Calculated properties

MnCoAl in P4/nmm by WC → magnetic moment 0.5 μB/atom
gadolinium arsenate (GdAsO4) in I41/amd, under +3.38% shear between [110] and [001] by PBE0 → magnetic moment 1.2 μB/atom
CeZn2GaAl in Imm2 by r2SCAN meta-GGA → magnetic moment 0.2 μB/atom
FeTl3 in P42/mnm by DFT-LDA → magnetic moment 0.6 μB/atom
MgMn2Au2Sn in Imm2 by HSE06 hybrid DFT (remark: not the ground state; doubtful: it relaxed to a cell whose proportions differ from the given one's by over 8%) → magnetic moment 1.6 μB/atom
TiCoAl2 in P4/mmm by r2SCAN+SOC → magnetic moment 0.4 μB/atom
MgMn2O3 in Immm by HSE06 hybrid DFT (remark: not the ground state) → magnetic moment 1.7 μB/atom
RbCrF6 in R-3, -3.6% (0001) biaxial strain, out-of-plane dimension fixed by mBJ → magnetic moment 0.1 μB/atom
Fe3GaZn2 in P6/mmm, at the lattice parameters of Fe3GaSn2 by HSE12 → magnetic moment 0.0 μB/atom
Fe2CoPtNi2 in P4mm by PBEsol+SOC → magnetic moment 1.4 μB/atom
Mn2CoGe in F-43m by DFT-LDA → magnetic moment 0.7 μB/atom [experiment: saturation moment per atom = 0.7475 μB (polycrystal, 5 K, SQUID)]
Co4Ni2Pt3 in C2/m by r2SCAN+rVV10 → magnetic moment 1.1 μB/atom